Simulation summary

Rb2CsScF6 (I4/m), biaxial ε_∥ = +1.2%, (110) plane by LAK => electron band mass 0.51 mₑ
Zn4SSe2Te (Fmm2) by PBE => calculated bandgap 1.19 eV
PbHgS2 (P3m1) by HSE06@PBE => calculated minimum direct band gap 1.624 eV
Sc3AlN4 (R-3m) by PET-OMat-S (machine-learned potential) => bulk elastic modulus 202 GPa
Se (P3121) by PBE0+D4+SOC => calculated minimum direct band gap 1.484 eV [experiment: smallest direct gap 1.95 eV (at an unstated temperature)]
CdCoF4 (Cmmm), keeping the MgCoF4 lattice by PBEsol+U => largest on-site spin moment 2.755 μ_B
Ge2SbAsTe5 (P3m1), biaxial ε_∥ = +1.6%, (0001) plane by rev-vdW-DF2 => (0001) out-of-plane strain -1.636 %
KInTe2 (I4/mcm), keeping the TlInTe2 lattice by r2SCAN => average nearest-neighbour interatomic distance 3.029 angstrom, average distance from the K site to its 10 nearest neighbors 3.667 angstrom
In2AlSb3 (C2221) by PET-OMat-S (machine-learned potential) => heat of formation -0.12 eV atom⁻¹
Bi2S3, isolated sheet, uniaxial strain ε_xx = +3%, x ∥ shortest lattice vector by PBE (remark: doubtful) => hole effective mass (harmonic mean over directions) 0.862 mₑ
Ga3AlP3As (Cm), biaxial ε_∥ = +1.5%, (010) plane by GLLB-SC => calculated bandgap 2.20 eV
NiCu2Al (Cmmm) by LDA => D(E) averaged from about 0.2 eV below to about 0.2 eV above E_F 0.511 states/eV per atom, avg. Fermi velocity v_F 4.754 10⁵ m/s
InGaPAs (Cm) by PBE0@PBE => calculated minimum direct band gap 1.781 eV
ScPb2SbO6 (P4/mmm), 67% unlike-species pairs, P4/mmm ordering by r2SCAN => ρ_calc 8.404 g/cc, average nearest-neighbour interatomic distance 2.157 angstrom
delafossite-type CuTaN2 by r2SCAN => lattice constant a 3.143 angstrom, length of lattice vector c 17.43 angstrom, ρ_calc 9.104 g/cc, average nearest-neighbour interatomic distance 1.912 angstrom [experiment: a = 3.136, c = 17.438 Å (powder)]
2H-GaSb by PBEsol => atomic volume 28.5 Å³ per atom